Calculated properties

optB88-vdW gives Ca2Sb [P4/nmm] a volume of 31 A^3/atom. Experimentally, Ca2Sb (I4mm) has a volume of 30.04 Å³/atom (diffraction).
PET-MAD-S 1.6 (machine-learned potential) gives RbAgGaF5 [Pmmm] a volume of 16 A^3/atom.
rev-vdW-DF2 gives ScZrIr2 [Cmmm] a volume of 17 A^3/atom.
r2SCAN predicts that ordered Hg0.8Zn0.2Se0.2Te0.8 [R3m] has a volume of 33 A^3/atom.
PBEsol gives SrBaO4 [C2/m] a volume of 15 A^3/atom.
PBEsol predicts that AgCd2InSe2S2 [Fmm2] has a volume of 26 A^3/atom.
r2SCAN+D3(BJ)-ATM gives ZrTiMoCu [F-43m] a volume of 16 A^3/atom.
PBEsol gives LiGaSSe [I212121] (-1% biaxial strain in the (010) plane) a volume of 21 A^3/atom.
PBEsol gives BaCoNiAs2 [I-4m2] a volume of 19 A^3/atom.
PBEsol gives ordered Zr0.5Hf0.5N [Pmmn] a volume of 12 A^3/atom.
LDA gives cubic mercury telluride [F-43m] a volume of 33 A^3/atom. As measured, it has a volume of 33.70 Å³/atom (diffraction).
r2SCAN+D3(BJ)-ATM gives MgGeP2 [I-42d] a volume of 22 A^3/atom.